First-principles data

- L12 VRh$_3$: DFT-PBEsol average volume per atom 13.2 Å3/atom [observed: volume = 13.66 Å³/atom (diffraction)]